DFT results

[GGA-PBEsol] MnCoPt3Ni3 intermetallic (space group P4mm): formation energy from the elements = -0.1 eV/atom
[r²SCAN] Cu2MgSiSe4 (space group P-3m1): density of states within about 0.2 eV of the Fermi energy = 0.446 states/eV per atom
[HSE] matlockite PbFCl: calculated E_g^dir = 4.644 eV [observed: optical gap 4.59 eV (single crystal, transmission edge)]
[GGA-PBEsol] ordered Ba0.5Sr0.5TiO3 (space group P4/mmm), ε_biax = +3% in the (001) plane, all other strains zero: nearest-neighbor distance averaged over all atoms = 2.165 angstrom, d_min(O–first shell) = 1.969 angstrom, longest O bond length in the first coordination shell = 2.031 angstrom